Within DFT (r2SCAN), IrCuAl (C2/m, no. 12) is found to have a volume of 13.2 Å³ per atom.
YSc<sub>4</sub>N<sub>5</sub> (I4/m, no. 87) was studied in PET-MAD-S 1.6 (machine-learned potential) (remark: without LO-TO splitting), where its highest zone-center phonon equals 567 cm⁻¹.
TlAlAs2 (P4/mmm) was studied in DFT (PBE), where its density of states within about 0.2 eV of the Fermi level equals 0.385 states/eV per atom.
In<sub>5</sub>AlAs<sub>6</sub> (P3m1, no. 156) was studied in PET-OMat-S (machine-learned potential), where its formation energy equals -0.26 eV per atom.
FePtNi<sub>6</sub> (P4/mmm, no. 123) (sheared by +3.38% between the [100] and [001] axes) was studied in DFT (PBEsol), where its magnetic moment equals 0.86 μB per atom.
ordered InTe<sub>0.25</sub>Se<sub>0.25</sub>S<sub>0.5</sub> (P3m1, no. 156) (ε<sub>biax</sub> = +1.5% in the (0001) plane) was studied in HSE03 (remark: doubtful: the step to a band edge, which was taken from another method's bands, may not hold here), where its calculated band gap equals 0.52 eV.
Experiment gives LaFe12B6 (R-3m) an ordered moment of 0.43 μB (for Fe, neutron diffraction). LaFe12B6 (R-3m) was studied in DFT (PBE), where its largest spin moment on one atom equals 2.090 μB.
Within rev-vdW-DF2, TiWAl2 (Pmmm) (+2.25% shear strain between [001] and [010]) is found to have a density of states within about 0.2 eV of the Fermi level of 0.526 states/eV per atom and a mean Fermi velocity of 4.150 10⁵ m/s.